Computed values

## tetragonal Pd5 Sn7 in I4mm
hybrid DFT (HSE06) results
bulk modulus B_0: 98 GPa

## trigonal Ir1 K1 Te2 in P-3m1
optB88-vdW results
E_f: -0.5 eV atom⁻¹

## TaNbPt2Pd8 in C2/m
MACE-MPA-0 (machine-learned potential) results
E_f: -0.4 eV atom⁻¹

## hexagonal Nb1 Pt1 Si1 in P63mc, on the lattice of HfPtSi
DFT (PBEsol) results
bulk resistivity × MFP, c direction: 13.30 10⁻¹⁶ Ω m²

## TiIr in Cmmm
vdW-DF-C09 results
mean atomic volume: 15 A^3/atom
experiment: TiIr (P4/mmm): volume 14.74 Å³/atom (diffraction)

## ZrTaSn2S4Se4 in C2/m
hybrid DFT (HSE06) results
computed energy gap: 0.0 eV

## CsLaTe2 in R3m
DFT (PBEsol) results
wavenumber of the lowest-lying optical phonon at the Brillouin zone centre (negative if imaginary): 49.35 cm-1
direction-averaged optical dielectric constant: 6.307
isotropic average of the lattice thermal conductivity tensor at room temperature: 1.373 W/(m K)
κ_lat ⊥ c at room temperature: 1.571 W/(m K)
κ_L along the c axis at room temperature: 0.980 W/(m K)
lattice thermal conductivity (κ_xx + κ_yy + κ_zz)/3 at room temperature with one isotope per element: 1.377 W/(m K)

## tetragonal Pd2 Ta1 Ti1 in P4mm
r2SCAN+SOC results
E_f: -0.5 eV atom⁻¹

## hexagonal Ga1 Ge1 K1 in P63/mmc
DFT (PBEsol) results
mean atomic volume: 27 A^3/atom

## HfTaGe in P4/nmm
DFT (r2SCAN) results
average DOS within approximately ±0.4 eV of the Fermi level: 0.361 states/eV per atom

## tetragonal Al1 Cu2 Ta1 in P4/mmm, on the lattice of TaCo2Al
MGGAC results
remark: doubtful
average DOS within approximately ±0.2 eV of the Fermi level: 0.441 states/eV per atom

## monoclinic Br2 Nb1 O1 in C2
vdW-DF3-opt2 results
mean atomic volume: 23 A^3/atom

## HgCdZn2Te4 in P-4m2
hybrid DFT (HSE06) results
computed smallest valence-to-conduction band gap at the same k-point: 1.297 eV

## monoclinic Al3 Ga2 O8 in C2/m, -2% biaxial strain in the (010) plane
DFT (r2SCAN) results
average DOS within approximately ±0.4 eV of the Fermi level: 0.352 states/eV per atom
strain energy: 9.116 meV/atom
direction-averaged in-plane stress σ_ip (positive for tension): -7.753 GPa

## orthorhombic Al1 B2 Ga1 Sb4 in Pmm2
hybrid DFT (HSE06) results
mean atomic volume: 23 A^3/atom

## α-AuO2F6, at 2 GPa
HSE06+D3(BJ) results
wavenumber of the lowest-lying optical phonon at the Brillouin zone centre (negative if imaginary): 87.49 cm-1

## triclinic Mo1 O6 Sr2 W1 in P-1
vdW-DF3-opt1 results
mean atomic volume: 13 A^3/atom

## ullmannite-type IrBiS
DFT (PBEsol) results
remark: without LO-TO splitting
maximum zone-center phonon frequency (no LO-TO splitting): 330 cm-1
experiment: highest zone-centre phonon 328.8 cm⁻¹ (single crystal, 295 K, Raman)

## monoclinic Al4 S7 Sr1 in C2/c, +2% uniaxial strain along [010]
hybrid DFT (HSE06) results
computed energy gap: 3.8 eV

## tetragonal Au4 Hf1 Mn1 in P4/mmm, at 16 GPa
PBEsol+DMFT results
computed energy gap: 0.0 eV

## tetragonal ordered PdIn0.5Al0.5 in P4/mmm
hybrid DFT (HSE06) results
wavenumber of the lowest-lying optical phonon at the Brillouin zone centre (negative if imaginary): 85.95 cm-1

## tetragonal Mo3 Nb5 in P4/mmm, at 1.5 GPa
WC results
average DOS within approximately ±0.2 eV of the Fermi level: 0.760 states/eV per atom

## tetragonal Pd1 Sb3 Zr2 in P-4m2
optB88-vdW results
average DOS within approximately ±0.2 eV of the Fermi level: 0.539 states/eV per atom

## orthorhombic Ge1 Hf1 O4 in Cmmm
CAM-B3LYP results
computed energy gap: 6.5 eV